Simulation summary

Q: What does r2SCAN give for double perovskite Ca2MnReO6?
A: The volume per atom is 11.7 Å3/atom.

Task: estimate the r²SCAN+rVV10 result for LaBi5O9 [Cm].
Answer: volume per atom 16.5 Å3/atom

Q: What does r2SCAN give for metamunirite (NaVO3)?
A: The volume per atom is 13.7 Å3/atom.
In the lab, NaVO3 (Pnma) shows a volume of 13.85 Å³/atom (diffraction).

Q: What does PBEsol give for B2 CoGa [Pm-3m]?
A: The volume per atom is 11.4 Å3/atom.
Experimentally, it has a volume of 11.98 Å³/atom (diffraction).

Q: What does r2SCAN give for Ag2MgGeS4 [I-42m]?
A: The volume per atom is 22.4 Å3/atom.

Q: What does r2SCAN give for YIr2B2 [Fddd]?
A: The volume per atom is 14.6 Å3/atom.
When YIr2B2 (Fddd) is measured, the volume is 14.40 Å³/atom (diffraction).

Q: What does r²SCAN+rVV10 give for Y5SbTe4 [I4/mmm]?
A: The volume per atom is 29.2 Å3/atom.

Q: What does r2SCAN give for ordered Hf0.5Zr0.5TiAs [I4mm]?
A: The volume per atom is 17.5 Å3/atom.

Task: estimate the r2SCAN result for ordered Hf0.5Ti0.5Si2 [Amm2].
Answer: volume per atom 15.2 Å3/atom

Task: estimate the r2SCAN result for Nd2Zn2In3 [Cmcm].
Answer: volume per atom 24.4 Å3/atom

Q: What does r2SCAN give for Ir2NbAl [Fm-3m]?
A: The volume per atom is 15.3 Å3/atom.

Q: What does r2SCAN give for Ti8C4N3 [C2/m]?
A: The volume per atom is 10.4 Å3/atom.

Task: estimate the r2SCAN result for K2MgTe2 [Ibam].
Answer: volume per atom 37.9 Å3/atom

Q: What does r2SCAN give for Sc4Ir2Pt [Fd-3m]?
A: The volume per atom is 19.3 Å3/atom.

Q: What does r2SCAN give for Pr2Ir3Al9 [Cmcm]?
A: The volume per atom is 17.2 Å3/atom.

Task: estimate the r2SCAN result for Na3InO3 [P-1].
Answer: volume per atom 15.1 Å3/atom

Task: estimate the r2SCAN result for Sc2CuSi2 [C2/m].
Answer: volume per atom 16.5 Å3/atom

Q: What does r²SCAN+U give for Na4Cu3FeO8 [P-1]?
A: The volume per atom is 10.9 Å3/atom.

Q: What does r2SCAN give for PbGd2Se4 [P2/m]?
A: The volume per atom is 30.5 Å3/atom.

Q: What does r2SCAN give for YMg9Ag3 [C2/m]?
A: The volume per atom is 21.1 Å3/atom.

Task: estimate the r²SCAN0 result for YPtF7 [P2_1].
Answer: volume per atom 14.0 Å3/atom

Task: estimate the r2SCAN result for hcp Fe [P63/mmc].
Answer: volume per atom 12.2 Å3/atom
Experiment gives Fe (Im-3m) a volume of 11.70 Å³/atom (8 K, diffraction).

Q: What does rev-vdW-DF2 give for alpha-GeS?
A: The volume per atom is 20.9 Å3/atom.
As measured, it has a volume of 20.48 Å³/atom (diffraction).

Q: What does r2SCAN give for W3Mn2 [P4/mmm]?
A: The volume per atom is 14.4 Å3/atom.

Q: What does r²SCAN0 give for NaCaP [P-62m]?
A: The volume per atom is 22.5 Å3/atom.

Task: estimate the r2SCAN result for LaRu2Si2 [I4/mmm].
Answer: volume per atom 17.9 Å3/atom

Q: What does r2SCAN give for Sc2TiN3 [Immm]?
A: The volume per atom is 10.6 Å3/atom.

Q: What does r²SCAN+U give for LiBaCu4V3O13 [P2_1/m]?
A: The volume per atom is 12.1 Å3/atom.

Task: estimate the r²SCAN+rVV10 result for Sr2DyMoO6 [P2_1/c].
Answer: volume per atom 13.8 Å3/atom

Q: What does r²SCAN+rVV10 give for Ag2HgSiSe4 [I-4]?
A: The volume per atom is 25.5 Å3/atom.

Task: estimate the r2SCAN result for AcNi2Si2 [C2/c].
Answer: volume per atom 17.4 Å3/atom

Task: estimate the r²SCAN+rVV10 result for Sr4SnN4 [P-1].
Answer: volume per atom 19.1 Å3/atom